Calculations on the (110) surface of 3C-SiC (space group F-43m) (7.7 Å film, hydrogen-capped) with PBE0@PBE yield an ionization potential of 6.10 eV.
Calculations on TiCu (110) (space group P4/mmm) (5.6 Å thick film) with PET-MAD-S 1.6 (machine-learned potential) yield a surface energy of 1.95 J/m².
Calculations on Ta2CuPtAl4 (space group Cmmm) with WC yield a theoretical band gap of 0.00 eV.
With DFT (PBEsol), we obtain for the (001) surface of monoclinic HfO2 (space group P21/c) (7.8 Å film) an electron affinity of 2.94 eV. Measurements on HfO2 (phase not stated) find an electron affinity of 2.5 eV.
Calculations on AuCuSn2 (11-20) (space group P-6m2) (6.5 Å thick film) with DFT (PBE) yield a mean distance to the nearest neighbour of 2.628 Å, a distance between the film's outermost nuclei of 4.474 Å and a shortest distance between two atoms of 2.384 Å.
With DFT (r2SCAN), we obtain for Pb3Sn2SeTe4 (100) (space group I4mm) (4.5 Å thick film) an electron affinity of 3.55 eV.
Calculations on Ge3Si3N8 (space group P-6) with DFT (PBEsol) yield a lattice constant a of 7.835 Å, a lattice constant c of 2.995 Å, a density of 4.320 g/cm³, a mean distance to the nearest neighbour of 1.766 Å and a mean distance from Si to its 4 nearest neighbours of 1.746 Å.
With DFT-LDA, we obtain for ordered Ga0.5Al0.5 (space group Pm) a theoretical band gap of 0.00 eV.
With DFT (PBE), we obtain for a neutral Ta-on-Ti antisite defect (Ta_Ti) in TiSiTaC3 (space group Imm2) (supercell of 30 atoms) a mean outward shift of the defect site's first shell of neighbours of 0.014 Å and a largest shift of a host atom of 0.021 Å.
Calculations on the (010) surface of SrSnS3 (space group Pnma) (5.8 Å film) with DFT (r2SCAN) yield an ionization potential of 6.41 eV.
With PW91, we obtain for ordered Hf0.5Ti0.5Si (space group Pmn2_1) a theoretical band gap of 0.00 eV.
With GFN1-xTB (tight binding), we obtain for WTiSe4 (space group Pmma) (remark: doubtful: it relaxed to a cell whose proportions differ from the given one's by over 8%) a density of states within about 0.4 eV of the Fermi level of 0.832 states/eV per atom and a highest zone-centre vibration of the computed cell of 292.8 cm⁻¹.
With DFT (PBE), we obtain for the (110) surface of rock-salt BaTe (space group Fm-3m) (5.0 Å film) an electron affinity of 2.11 eV. As measured, BaTe (cubic, Fm-3m) has an electron affinity of 1.43 eV (298 K).
With DFT (r2SCAN), we obtain for ordered SnS1.5Se0.5 (space group Cm) (remark: doubtful: it includes the strain energy of another functional's geometry) an energy of formation of -0.48 eV per atom.
Calculations on a neutral Zr vacancy defect (Vac_Zr) in ZrTi2N3 (space group P-3m1) (supercell of 24 atoms) with DFT (PBE) yield a density of states within about 0.4 eV of the Fermi level of 0.355 states/eV per atom.
Calculations on YTaO4 (space group P21) with HSE06@PBE yield a theoretical smallest direct gap of 5.272 eV. In the lab, YTaO4 (C2/c) shows a band gap of 5.0 eV (transmittance).
With DFT-LDA, we obtain for ordered Mg0.2Zn0.8S (11-20) (space group R3m) (7.6 Å thick film) an ionization potential of 6.23 eV.
Calculations on ordered Na0.5Li0.5S (010) (space group C2/m) (6.9 Å thick film) with DFT (PBEsol) yield an electron affinity of 3.67 eV.
Calculations on a sheet of TlGaSSe (space group P3m1) (1 layer) with DFT-LDA yield an energy of formation of -0.34 eV per atom.
With DFT (PBE), we obtain for bcc Tl (111) (9.2 Å thick film) a work function of 3.33 eV. Experiment gives Tl (β, Im-3m) a work function of 3.78 eV (polycrystal, 533 K, photoemission).
Calculations on Mg3Cu5 (space group C222) with DFT (PBEsol) yield a density of states within about 0.4 eV of the Fermi level of 0.305 states/eV per atom.
With DFT (r2SCAN), we obtain for a Nb atom occupying a Mo lattice site (Nb_Mo) in MoRu (space group P-6m2) (1 of 18 replaced) a density of states within about 0.4 eV of the Fermi level of 0.914 states/eV per atom.
With DFT (PBEsol), we obtain for Cu substituting for Ni in CsNiCl3 (space group P63/mmc) (25% Cu) (remark: doubtful) a net spin moment of the cell of 7 μB.
Calculations on a neutral Ca vacancy defect (Vac_Ca) in infinite-layer CaCuO2 (supercell of 32 atoms) with DFT (PBEsol) yield a density of states within about 0.4 eV of the Fermi level of 0.319 states/eV per atom.
With PBE+D3(BJ), we obtain for a neutral Ga-on-In antisite defect (Ga_In) in ordered In0.25Ga0.75Se0.75S0.25 (space group P3m1) (supercell of 32 atoms) a theoretical widest gap near the Fermi level of 0.731 eV and a theoretical gap between filled and empty levels of 0.731 eV.
With SevenNet-0 (machine-learned potential), we obtain for InAlO3 (space group R3c) a volume of 10.6 Å³ per atom.
Calculations on a P atom occupying a Se lattice site (P_Se) (next to 1 Bi and 2 Sb) in BiSbSe2Te (space group P2/m) (6.25% P doping) with PBE+D3(BJ) yield a theoretical widest gap near the Fermi level of 0.271 eV and a theoretical gap between filled and empty levels of 0.000 eV. Measurements on undoped BiSbSe2Te (alloy, R-3m) find a band gap of 0.26 eV (5 K, onset of infrared transmittance).
Calculations on ordered Zn0.5Cd0.5Al2O4 (space group F-43m) with SevenNet-0 (machine-learned potential) yield a bulk modulus of 182 GPa.
Calculations on Pb2SnSeTe2 (space group Cm) with DFT (r2SCAN) yield an energy of formation of -0.46 eV per atom.
Calculations on P substituting for Te (6-fold site) in a sheet of Bi2Te3 (1 in 21) with PET-OMat-S (machine-learned potential) yield a substitution energy of 1.19 eV.
With hybrid DFT (HSE06), we obtain for a neutral N vacancy in Al3NPAs (space group Imm2) (30-atom cell) a theoretical widest gap near the Fermi level of 0.442 eV, a theoretical gap between filled and empty levels of 0.442 eV, a net spin moment of the cell of 0.981 μB and a largest spin moment on one atom of 0.039 μB.
With DFT-LDA, we obtain for Si3Ge2Sn (11-20) (space group P3m1) (d_slab = 8.0 Å, hydrogen termination) an ionization potential of 4.64 eV.